Computed values

With DFT (PBE), we obtain for orthorhombic Co2RuO4 (Imma, no. 74) (+1% uniaxial strain along [010]) an average DOS within approximately ±0.4 eV of the Fermi level of 0.551 states/eV per atom, a spin polarisation of the electronic states near the Fermi level of -13.13 %, a largest single-site spin moment (m_max) of 2.149 μ_B, an elastic strain energy of 0.633 meV/atom and a uniaxial stress (tension positive) of 2.002 GPa.

With MACE-MPA-0 (machine-learned potential), we obtain for tetragonal Pb2NbZrO6 (P4/mmm, no. 123) (remark: without LO-TO splitting) a maximum zone-center phonon frequency (no LO-TO splitting) of 615 cm-1.

With DFT (PBEsol), we obtain for tetragonal ScZrRu3Ni3 (P-4m2, no. 115) (+0.8% uniaxial strain along [110]) an average DOS within approximately ±0.2 eV of the Fermi level of 1.006 states/eV per atom, an elastic strain energy of 0.508 meV/atom and a uniaxial stress (tension positive) of 1.698 GPa.

Calculations on trigonal ZrSnS3Te (P3m1, no. 156) (-1% biaxial strain in the (0001) plane) with PBE+D3(BJ) yield an average DOS within approximately ±0.4 eV of the Fermi level of 0.256 states/eV per atom, an elastic strain energy of 1.787 meV/atom and a direction-averaged in-plane stress σ_ip (positive for tension) of -1.043 GPa.

With MACE-MPA-0 (machine-learned potential), we obtain for tetragonal ordered Li3OCl0.5Br0.5 (P4/mmm, no. 123) (+1.2% uniaxial strain along [001]) (remark: without LO-TO splitting) a maximum zone-center phonon frequency (no LO-TO splitting) of 510 cm-1.

Calculations on β′-ZnAg (Pm-3m, no. 221) with CHGNet 0.3.0 (machine-learned potential) yield a V/N of 16.1 Å³/atom. Experiment gives ZnAg (Pm-3m) a volume of 15.72 Å³/atom (diffraction).

Calculations on tetragonal ZrO2 (P42/nmc, no. 137) (+3% uniaxial strain along [001]) with PET-OMat-S (machine-learned potential) yield an elastic strain energy of 7.092 meV/atom and a uniaxial stress (tension positive) of 6.165 GPa.

With MACE-MPA-0 (machine-learned potential), we obtain for Ru4Ir (Cm) (-1.5% uniaxial strain along [010]) a V/N of 13.9 Å³/atom.

With GW (G0W0 from PBE), we obtain for rutile SnO2 a calculated lowest direct band-gap energy E_dir of 2.343 eV. Experimentally, it has a band gap of 3.7 eV (rutile).

With DFT-LDA, we obtain for chalcopyrite MgSiN2 (-3.6% biaxial strain in the (001) plane) a calculated lowest direct band-gap energy E_dir of 3.797 eV. Measurements on MgSiN2 (Pna21) find a smallest direct gap of 6.35 eV (film, optical transmittance).

Calculations on InS (Pnnm) (started as Pnnm) with r2SCAN meta-GGA (remark: doubtful) yield an a-axis length of 4.715 angstrom. Measurements on InS (Pnnm) find a = 4.451, b = 10.65, c = 3.946 Å (orthorhombic, single crystal, 275 K, single-crystal X-ray diffraction, on the paper's own axes).

With WC, we obtain for monoclinic InAlO3 (C2/m, no. 12) (remark: doubtful) an orientationally averaged effective hole mass (harmonic average) of 4.307 m₀.